Simulation summary

Formula & Space group & System & Theory & Remark & Result & expt. \\
\hline
AgAlTe₂O₈ & No. 13 & - & DFT-PBEsol & - & mean density of states in a window of roughly ±0.4 eV centred on EF 0.162 states/eV per atom & - \\
Co₂Pd₃Ni₃Ge₈ & No. 6 & biaxial ε∥ = +1.6%, (100) plane & DFT-PBE & - & mean density of states in a window of roughly ±0.4 eV centred on EF 0.392 states/eV per atom; energy relative to the unstrained structure 3.638 meV/atom; mean in-plane stress (negative in compression) 2.212 GPa & - \\
Ta₃NbN₄ & No. 15 & - & SCAN & - & mean density of states in a window of roughly ±0.4 eV centred on EF 0.152 states/eV per atom & - \\
LiScN2Br2 & P21/c & - & DFT-PBE & - & mean density of states in a window of roughly ±0.4 eV centred on EF 0.355 states/eV per atom & - \\
SrLaCuO₄ & No. 63 & - & rSCAN & - & mean density of states in a window of roughly ±0.4 eV centred on EF 0.247 states/eV per atom & - \\
Ti₄V₃MoN₄ & No. 25 & biaxial ε∥ = -1.5%, (010) plane & DFT (LDA) & - & mean density of states in a window of roughly ±0.4 eV centred on EF 0.645 states/eV per atom & - \\
Ge7C & P3m1 & - & DFT-PBEsol & - & mean density of states in a window of roughly ±0.4 eV centred on EF 0.125 states/eV per atom & - \\
Ca₂RuO₄ & No. 64 & under uniaxial strain of +0.75% in the [010] direction & DFT-PBEsol & - & mean density of states in a window of roughly ±0.4 eV centred on EF 0.418 states/eV per atom; degree of spin polarisation around EF -8.79 %; maximum site-projected spin moment 0.828 μB; energy relative to the unstrained structure 0.215 meV/atom; uniaxial stress (tension positive) 0.845 GPa & unstrained Ca2RuO4 (S-Pbca (insulating)): ordered moment = 1.3 μB (for Ru, neutron powder diffraction) \\
PdNi₂ & No. 139 & treated as non-magnetic & DFT-PBE & doubtful & mean density of states in a window of roughly ±0.4 eV centred on EF 2.045 states/eV per atom & - \\
AuAg₉In₂ & No. 65 & P = 3 GPa & DFT-r2SCAN & - & mean density of states in a window of roughly ±0.4 eV centred on EF 0.273 states/eV per atom & - \\
CaCdMg₁₀ & No. 191 & - & DFT (LDA) & doubtful & mean density of states in a window of roughly ±0.4 eV centred on EF 0.475 states/eV per atom & - \\
L10 PdFe & - & ferromagnetically ordered & SCAN & - & mean density of states in a window of roughly ±0.4 eV centred on EF 0.578 states/eV per atom; degree of spin polarisation around EF -56.13 %; maximum site-projected spin moment 3.163 μB & PdFe (P4/mmm): ordered moment = 3.01 μB (for Fe, extrapolated from room temperature to 0 K, by neutron diffraction) \\
HfTi₂Nb₃N₆ & No. 12 & under uniaxial strain of +2% in the [001] direction & DFT-PBEsol & - & mean density of states in a window of roughly ±0.4 eV centred on EF 0.426 states/eV per atom; energy relative to the unstrained structure 4.641 meV/atom; uniaxial stress (tension positive) 7.259 GPa & - \\
InGe₂TaTe₈ & No. 8 & - & optB88-vdW & - & mean density of states in a window of roughly ±0.4 eV centred on EF 0.337 states/eV per atom & - \\
Co₂AgPd & No. 10 & AFM, alternating (100) planes & DFT-PBEsol & - & mean density of states in a window of roughly ±0.4 eV centred on EF 1.409 states/eV per atom; maximum site-projected spin moment 1.815 μB; energy difference ΔE relative to the calculation started from ferromagnetic (FM) order 59.76 meV per Co atom & - \\
ZrTiSn2Te8 & P2/m & - & DFT (LDA) & - & mean density of states in a window of roughly ±0.4 eV centred on EF 0.579 states/eV per atom & - \\
TaNbVN₃ & No. 156 & - & DFT-r2SCAN & - & mean density of states in a window of roughly ±0.4 eV centred on EF 0.116 states/eV per atom & - \\
NbWO₅ & No. 26 & - & WC & - & mean density of states in a window of roughly ±0.4 eV centred on EF 0.265 states/eV per atom & - \\
Ag4CTe6O & P-62m & on the lattice of Li4CTe6O & PBE+D3 & - & mean density of states in a window of roughly ±0.4 eV centred on EF 0.451 states/eV per atom & - \\
CoNiSi4 & I41/amd & - & DFT-PBE & - & mean density of states in a window of roughly ±0.4 eV centred on EF 0.201 states/eV per atom & - \\
Ta₃VC₄ & No. 11 & biaxial ε∥ = -2%, (001) plane & DFT-PBEsol & - & mean density of states in a window of roughly ±0.4 eV centred on EF 0.371 states/eV per atom; energy relative to the unstrained structure 17.65 meV/atom; mean in-plane stress (negative in compression) -13.60 GPa & - \\
Cu₂PI & No. 187 & P = 6 GPa & PBE+D3(BJ) & - & mean density of states in a window of roughly ±0.4 eV centred on EF 0.352 states/eV per atom & - \\
Co₃Ir₂Si₁₀ & No. 166 & -2.4% (010) biaxial strain, out-of-plane dimension fixed & DFT-r2SCAN & - & mean density of states in a window of roughly ±0.4 eV centred on EF 0.282 states/eV per atom; energy relative to the unstrained structure 23.73 meV/atom; mean in-plane stress (negative in compression) -12.36 GPa & - \\
Co3InN & Pm-3m & no spin & DFT-PBEsol & - & mean density of states in a window of roughly ±0.4 eV centred on EF 1.180 states/eV per atom; energy difference ΔE relative to the calculation started from ferromagnetic (FM) order 42.32 meV per Co atom & - \\